Calculated properties

PBEsol+D3(BJ) run on InAl2N3 (P3m1), (11-20) surface, 9.8 Å film finished: conduction band minimum below the vacuum level = 4.17 eV
r²SCAN run on iron chromium sulfide (FeCr₂S₄) (No. 227), neutral native sulfur interstitial (Sᵢ), 28-atom supercell, elemental reference states (remark: doubtful: it includes the strain energy of another functional's geometry) finished: energy of formation = 5.08 eV
PBE run on HfSnO4 (Cmmm) finished: average volume per atom = 12.7 Å3/atom
SevenNet-l3i5 (machine-learned potential) run on YSc₂InAlN₅ (No. 44) finished: E_form = -1.21 eV atom⁻¹
PBEsol run on Zn₂CdS₃ (No. 36) finished: largest normal-mode wavenumber at the simulation cell's Brillouin-zone center = 330.3 cm^-1, mixing energy relative to ZnS and CdS in the P63mc structure = 2.933 meV per atom
PBEsol run on ordered NaTa₀.₅Nb₀.₅O₃ (No. 146) finished: electron band mass = 0.61 mₑ
HSE06@PBE run on strontiofluorite (strontium fluoride), (110) face, 16.3 Å slab finished: computed lowest direct bandgap = 7.452 eV
WC run on Na₂MgSiO₄ (No. 7), neutral sodium vacancy (V(Na)) (site 2 of 2), 32-atom supercell, elemental reference states (remark: doubtful: it includes the strain energy of another functional's geometry) finished: energy of formation = 4.58 eV
PBE+D3 run on LuLaTe₆ (No. 38), two-dimensional (2D) nanosheet, thickness of 2 layers (remark: doubtful) finished: DOS within ~0.2 eV of E_F = 0.247 states/eV per atom
rev-vdW-DF2 run on MnCu (101̄0) (No. 166), 5.6 Å slab (remark: doubtful) finished: DOS within ~0.2 eV of E_F = 1.317 states/eV per atom
PBE run on Ta₂WSi₆ (001) (No. 21), 13.1 Å slab finished: nearest-neighbor distance averaged over all atoms = 2.551 angstrom, film thickness measured between the outermost atomic centers = 11.10 angstrom, shortest interatomic distance = 2.522 angstrom
PBE+D3(BJ) run on ordered WS₁.₅Se₀.₅ (No. 6), two-dimensional (2D) nanosheet, thickness of 3 layers finished: cleavage energy E_cl = 0.59 J m-2
PBEsol run on CaAl₂Si₂ (No. 164) finished: DOS within ~0.2 eV of E_F = 0.146 states/eV per atom
BLYP run on cubic BaPtAs (001), 10.1 Å slab finished: computed bandgap = 0.00 eV
PBE+D3(BJ) run on SrSi2 (P4332), (001) surface, 6.6 Å film finished: vacuum work function = 3.01 eV
r²SCAN run on BiTaN₂S (No. 187), lead dopant on a bismuth site (Pb(Bi)), 25% Pb-doped finished: DOS within ~0.4 eV of E_F = 0.219 states/eV per atom
PBEsol run on PtNiGe₂ (No. 11) finished: DOS within ~0.2 eV of E_F = 0.367 states/eV per atom
PBEsol run on HfZrC2 (P4/nmm), neutral C vacancy (next to 1 Hf and 5 Zr), 32-atom cell finished: DOS within ~0.4 eV of E_F = 0.206 states/eV per atom
PBE run on Zn₃SSeTe (112̄0) (No. 156), 4.1 Å slab finished: surface energy σ = 0.17 J m-2
PBEsol run on NaInSe₂ (112̄0) (No. 166), 6.0 Å slab finished: IP = 4.70 eV
PBEsol run on InAlO3 (R3c) finished: computed bandgap = 2.22 eV
PBEsol run on ordered YAlGe₀.₅Si₀.₅ (010) (No. 38), 4.0 Å slab (remark: doubtful) finished: DOS within ~0.2 eV of E_F = 0.478 states/eV per atom
PBEsol run on GeSi₂N₄ (No. 6), neutral germanium vacancy (V(Ge)) (site 1 of 2), 28-atom supercell (remark: doubtful) finished: maximum site-projected spin moment = 0.683 Bohr magnetons
PBEsol run on ordered AlP₀.₂As₀.₈ (100) (No. 119), 4.0 Å slab finished: nearest-neighbor distance averaged over all atoms = 2.372 angstrom, film thickness measured between the outermost atomic centers = 2.827 angstrom, shortest interatomic distance = 2.294 angstrom
PBEsol run on wurtzite silicon carbide (101̄0), H-passivated thin film, t = 8.0 Å finished: computed lowest direct bandgap = 3.059 eV; vs experiment: bulk SiC (cubic, F-43m): smallest direct gap = 6.0 eV (300 K)
r²SCAN run on indium antimonide (InSb), (110)-oriented film, t ≈ 11 Å, outermost Sb atoms replaced with Bi finished: IP = 4.31 eV
r²SCAN run on PdPb₂ (101) (No. 140), 4.5 Å slab finished: DOS within ~0.2 eV of E_F = 0.467 states/eV per atom
PBEsol run on FeTeSe (100) (No. 31), 3.7 Å slab (remark: doubtful) finished: vacuum work function = 4.74 eV
PBE run on ordered Cd₀.₅Zn₀.₅Te (110) (No. 122), 11.1 Å slab finished: surface energy σ = 0.26 J m-2
PBEsol run on ordered Li₂Se₀.₇₅S₀.₂₅ (No. 221) finished: direction-averaged hole mass m_h (harmonic mean) = 0.587 mₑ, Voigt–Reuss–Hill shear modulus = 28.38 GPa, modulus of elasticity (Hill average) = 67.69 GPa, largest normal-mode wavenumber at the simulation cell's Brillouin-zone center = 477.8 cm^-1, mixing energy relative to Li₂Se and Li₂S in the Fm3̄m structure = 4.606 meV per atom, Hill-averaged Poisson ratio = 0.193
PBEsol run on ordered Mg₀.₂₅Zn₀.₇₅O (No. 121) finished: computed largest energy gap near the Fermi level = 1.289 eV, computed energy gap between occupied and unoccupied states = 1.289 eV; vs experiment: Mg0.25Zn0.75O (alloy, P63mc): band gap = 3.83 eV (film, optical absorption)
r²SCAN+D3(BJ) run on ordered SnSSe₀.₅Te₀.₅ (No. 156), neutral tellurium vacancy (V(Te)), 24-atom supercell finished: average displacement of first-nearest-neighbor atoms away from the defect site = -0.008 angstrom, largest atomic shift in the host crystal = 0.123 angstrom